C5H10N2O (Cc): theory against experiment

### Volume
| source | value | notes |
|---|---|---|
| r2SCAN+rVV10 | 8.57 Å³/atom | calculated |
| experiment | 9.34 Å³/atom | 200 K, diffraction |